First-principles data

crystal	space group	system	functional	remark	result	expt.
AlB2-type scandium diboride	P6/mmm, no. 191	-	LDA	-	V/N 9.6 Å3/atom	volume 10.08 Å³/atom (diffraction)
rhombohedral chromic bromide (CrBr3)	R-3, no. 148	ε_biax = -1.5% in the (0001) plane, all other strains zero	rev-vdW-DF2	-	net spin moment 0.75 μB per atom	unstrained CrBr3 (R-3): saturation moment per atom 0.75 μB
FeCoAl2	Fm-3m	-	PW91	doubtful	density of states N(E) averaged over approximately E_F ± 0.2 eV 0.768 states/eV per atom	-
trigonal CN2Ti3	P-3m1, no. 164	ε_biax = +1.5% in the (11-20) plane, all other strains zero	PET-OMAD-S (machine-learned potential)	-	strain-induced change in total energy 8.167 meV per atom; mean in-plane stress (negative in compression) 8.707 GPa	-
cubic sodium metaniobate (NaNbO3)	Pm-3m, no. 221	-	MACE-MPA-0 (machine-learned potential)	-	enthalpy of formation -2.56 eV/atom	NaNbO3 (Pbcm): formation enthalpy -1315.9 kJ/mol (298 K)
Ge7Sn	R3	-	LDA	-	density ρ 6.063 g/cm^3; nearest-neighbor distance averaged over all atoms 2.471 angstrom; a 10.02 angstrom; c-axis lattice parameter 5.927 angstrom; average Sn-site bond length (4 nearest neighbors) 2.651 angstrom	-
orthorhombic La3NbO7	Cmcm, no. 63	under uniaxial strain of +2.4% in the [100] direction	LDA (VWN)	doubtful	electron effective mass 1.56 m₀	-
calcite-type scandium orthoborate	-	+1.2% (0001) biaxial strain	mBJ	-	calculated electronic band gap 5.35 eV	-
tetragonal CdO2Sn	P4mm, no. 99	-	rev-vdW-DF2	-	electron effective mass 0.38 m₀	-
Si8C7Ge	Pm	-	PBE+D3(BJ)	-	density of states N(E) averaged over approximately E_F ± 0.4 eV 0.086 states/eV per atom	-
BaSrZr2O6	Pmm2	+2.4% uniaxial strain along [001]	LDA	-	electron effective mass 0.58 m₀	-
trigonal Al2Si2Y	P-3m1, no. 164	under uniaxial strain of +1.2% in the [1-100] direction	PET-OMat-S (machine-learned potential)	-	strain-induced change in total energy 0.857 meV per atom; tension-positive uniaxial stress 1.109 GPa	-
trigonal S2Se4Sn3	P-3m1, no. 164	-	r2SCAN+D3(BJ)	-	harmonic mean of the directional hole effective masses 0.533 m₀	-
orthorhombic C3Nb2Ta	Immm, no. 71	-	PBEsol	-	V/N 11.0 Å3/atom	-
Ga2CS	R3m	+1% uniaxial strain along [0001]	MACE-MPA-0 (machine-learned potential)	-	V/N 16.1 Å3/atom	-
orthorhombic Co5Fe6Ni	Cmmm, no. 65	-	PBE	-	net spin moment 2.17 μB per atom	-
trigonal Al2As4InSc	P3m1, no. 156	-	HSE06	-	calculated electronic band gap 1.28 eV	-
trigonal MoS4Sn	P3m1, no. 156	-	vdW-DF	-	V/N 23.0 Å3/atom	-
orthorhombic MoN3Zr2	Immm, no. 71	-	PBEsol	-	density ρ 7.956 g/cm^3; nearest-neighbor distance averaged over all atoms 2.216 angstrom; a 3.148 angstrom; cell parameter along the b axis 4.480 angstrom; c-axis lattice parameter 9.484 angstrom; average Mo-site bond length (6 nearest neighbors) 2.239 angstrom	-
CaCd2Sb2	P-3m1	-	PBE	without LO-TO splitting	highest phonon wavenumber at q = 0 (without LO–TO splitting) 156 1/cm	-
hexagonal AlBNP	P-6m2, no. 187	-	rev-vdW-DF2	-	density of states N(E) averaged over approximately E_F ± 0.2 eV 0.511 states/eV per atom; mean Fermi speed 3.683 10⁵ m/s	-
AuCu3-type lanthanum tristannide	-	-	PET-OMAD-S (machine-learned potential)	-	V/N 26.6 Å3/atom	volume 27.34 Å³/atom (diffraction)
rhombohedral AsBrNaY	R3m, no. 160	external pressure of 6 GPa	PET-OMAD-S (machine-learned potential)	-	V/N 23.0 Å3/atom	-
orthorhombic NbO6Ti2	C222, no. 21	-	PBEsol	-	density of states N(E) averaged over approximately E_F ± 0.2 eV 0.494 states/eV per atom; spin polarization ratio near the Fermi energy 50.85 %; highest spin moment of any atom 0.280 Bohr magnetons	-